DFT results

With DFT (PBEsol), we obtain for Pd5AuIn4 in Immm a volume of 18.5 Å³ per atom.
Calculations on ZrNbPd12Sb2 in I4/mmm (+0.8% uniaxial strain along [100]) with hybrid DFT (HSE06) yield a theoretical band gap of 0.00 eV.
Calculations on Ca3PdGa3Ge2 in P-62m, hexagonal (biaxial ε∥ = +3%, (0001) plane) with LAK yield a density of states within about 0.2 eV of the Fermi level of 0.269 states/eV per atom.
With MACE-MPA-0 (machine-learned potential), we obtain for MnFeRhGe in F-43m, cubic a volume of 13.0 Å³ per atom.
Calculations on Li2CaPbCl6 in R3, rhombohedral ([0001] axis strained uniaxially by +1.5%) with hybrid DFT (HSE06) yield a mean transverse strain of -0.248 %.
With DFT (r2SCAN), we obtain for Y4Ir3Au in P4/mmm, tetragonal (P = 1.5 GPa) (remark: doubtful) a density of states within about 0.2 eV of the Fermi level of 0.381 states/eV per atom.
With DFT (r2SCAN), we obtain for bismuth diselenide in Ibam, orthorhombic a density of states within about 0.4 eV of the Fermi level of 0.231 states/eV per atom.
Calculations on Sr4Al2Ge2AsP in Pm, monoclinic with DFT (PBEsol) (remark: doubtful: the gap is so narrow that the bands may be crossed or inverted) yield a theoretical smallest direct gap of 0.408 eV.
Calculations on Sr3Sc2O7 in I4/mmm with SCAN+rVV10 (remark: doubtful: the average over energy may be far from the value at the Fermi level itself, and can even change the other way) yield a density of states within about 0.4 eV of the Fermi level of 0.904 states/eV per atom.
With hybrid DFT (HSE06), we obtain for In3Al2P5 in R3m (-1% biaxial strain in the (11-20) plane) a theoretical smallest direct gap of 2.095 eV. Measurements on In3Al2P5 (alloy, P63mc) find a band gap of 2.23 eV (nanostructure, 300 K, photoluminescence).
Calculations on Rb2SnClBr5 in I4mm, tetragonal with hybrid DFT (HSE06) yield a theoretical band gap of 2.69 eV.
With GW (G₀W₀@PBE), we obtain for Al5InP2As4 in P3m1, trigonal ([1-100] axis strained uniaxially by +1%) a theoretical band gap of 1.34 eV.
Calculations on cadmium zirconate in Pnma, orthorhombic (P = 10 GPa) with hybrid DFT (HSE06) yield a theoretical band gap of 4.45 eV.
Calculations on KBrI6 in R-3m, rhombohedral with DFT (r2SCAN) (remark: doubtful: it relaxed to a cell whose proportions differ from the given one's by over 8%) yield an energy of formation of -0.66 eV per atom.
With DFT-LDA, we obtain for Ag5Pt4Ni in Pmmm, orthorhombic a volume of 14.9 Å³ per atom.
With hybrid DFT (HSE06), we obtain for SiSn in I-4, tetragonal a theoretical smallest direct gap of 1.419 eV and a hole mass (harmonic mean over directions) of 0.141 m_e.
With SevenNet-l3i5 (machine-learned potential), we obtain for HgZrF6 in P-31c, trigonal a shear modulus (Hill average) of 10.26 GPa, a Young's modulus (Hill average) of 22.86 GPa, an elastic constant C11 of 15.20 GPa, an elastic constant C12 of 0.90 GPa, an elastic constant C13 of 8.23 GPa and an elastic constant C33 of 39.89 GPa.
Calculations on Na2Sb2SeS3 in Pm with HSE12 yield a theoretical band gap of 1.73 eV.
With PET-MAD-S 1.6 (machine-learned potential), we obtain for ZrTa5B6 in C2/m, monoclinic (biaxial ε∥ = +2%, (001) plane) a volume of 12.9 Å³ per atom.
Calculations on Pt3Al4 in R-3m, rhombohedral with SevenNet-l3i5 (machine-learned potential) yield a lowest optical phonon at the zone centre (negative if imaginary) of 57.25 cm⁻¹.
Calculations on TiPt4S4Se6 in P3m1, trigonal with r²SCAN+D3(BJ) yield a volume of 20.4 Å³ per atom.
Calculations on Pd2AuSn in Pmmm, orthorhombic with DFT (PBEsol) yield an energy of formation of -0.37 eV per atom.
Calculations on Ba2CuAsBi in Cmc2_1, orthorhombic with MACE-MPA-0 (machine-learned potential) yield a lowest optical phonon at the zone centre (negative if imaginary) of 37.21 cm⁻¹.
With DFT (PBEsol), we obtain for PtNiAl2 in P4/mmm (P4/mmm order with 67% unlike pairs) a volume of 13.2 Å³ per atom.
Calculations on BaCa5O6 in C2/m, monoclinic with DFT (r2SCAN) yield a volume of 15.1 Å³ per atom.
Calculations on Cr2AsTe6 in P-31m, trigonal with SevenNet-l3i5 (machine-learned potential) (remark: doubtful: it relaxed to a cell whose proportions differ from the given one's by over 8%) yield a shear modulus (Hill average) of 7.30 GPa, a Young's modulus (Hill average) of 19.45 GPa, an elastic constant C11 of 47.25 GPa, an elastic constant C12 of 16.37 GPa, an elastic constant C13 of 15.43 GPa and an elastic constant C33 of 15.94 GPa.
Calculations on Pb4Zn2Se3Te3 in C2/m, monoclinic (P = 1.5 GPa) with DFT (PBEsol) yield a volume of 26.5 Å³ per atom.
With PET-OMAD-S (machine-learned potential), we obtain for TiPdPt6 in C2/m, monoclinic an energy of formation of -0.46 eV per atom.
With HISS, we obtain for VRh in P4/mmm, tetragonal a theoretical band gap of 0.00 eV.
With DFT (PBEsol), we obtain for an ultrathin sheet of zirconium silicon telluride (uniaxial ε = +3% along the shortest lattice translation) a uniaxial stress, positive in tension of 4.929 N/m.
Calculations on Cd3SSe2 in P3m1, trigonal ([0001] axis strained uniaxially by +2.4%) with PBE0@PBE yield a theoretical smallest direct gap of 2.072 eV.
Calculations on Cs2ZrBr5Cl in I4mm, tetragonal with DFT (PBEsol) yield a volume of 34.4 Å³ per atom.